Calculated properties

Q: What does HSEsol give for silver chromium disulfide (R3m, #160) (biaxially strained by +2% in the (0001) plane, cell otherwise fixed)?
A: The maximum spin magnetic moment on a single atom is 2.827 μ_B.
As measured, AgCrS2 (R3m) has an ordered moment of 2.66 μB (for Cr, at 1.5 K, by neutron diffraction, on a powder).